DFT results

At the PET-OMat-S (machine-learned potential) level, PtNi3Al4 [No. 146] shows an energy of formation of -0.74 eV per atom. At the HSE level, Na2Cu2TeO6 [No. 12] shows a theoretical smallest direct gap of 3.841 eV and a largest spin moment on one atom of 0.735 μB. At the GFN1-xTB (tight binding) level, SnSi4C5 [R3m] shows a hole mass (harmonic mean over directions) of 1.187 m_e. At the DFT-LDA level, cubic zirconia (at 9 GPa) shows a volume of 10.3 Å³ per atom. Experiment gives ZrO2 (Fm-3m) at ambient pressure a volume of 11.34 Å³/atom (diffraction). At the GGA-PBEsol level, Ba3TaTi2O9 [No. 65] (ε_[001] = -1%, uniaxial) shows a volume of 12.8 Å³ per atom. At the GGA-PBE level, CdHgSeTe [No. 160] (at 2 GPa) shows a change in volume of -4.540 %. At the GGA-PBEsol level, InTe (indium monotelluride) [No. 194] shows a density of 5.565 g/cm³, a mean distance to the nearest neighbour of 3.030 Å, a lattice constant a of 5.251 Å, a lattice constant c of 6.060 Å and a shortest distance from In to another atom of 3.030 Å. Measurements on InTe (I4/mcm) find a density of 6.29 g/cm³ (298 K). According to DFT-LDA, CoPdGe [P4/nmm] has a net moment of 0.13 μB per atom. At the HSE06@PBE level, AlB5N6 [Amm2] (at 4.5 GPa) shows a theoretical smallest direct gap of 4.034 eV. At the GGA-PBE level, NiIrCo [P3m1] (remark: doubtful: it includes the strain energy of another functional's geometry) shows an energy of formation of 0.09 eV per atom. At the HSE06@PBE level, NbNO [No. 109] (ε_[110] = +2%, uniaxial) shows a theoretical band gap of 2.43 eV. Measurements on NbNO (P21/c) find an optical gap of 2.1 eV (at an unstated temperature, on a film). According to GGA-PBE, MgZnZr2O6 [No. 146] has a density of 5.129 g/cm³, a mean distance to the nearest neighbour of 2.041 Å, a lattice constant a of 5.341 Å and a mean distance from the Zr site to its 6 nearest neighbours of 2.124 Å.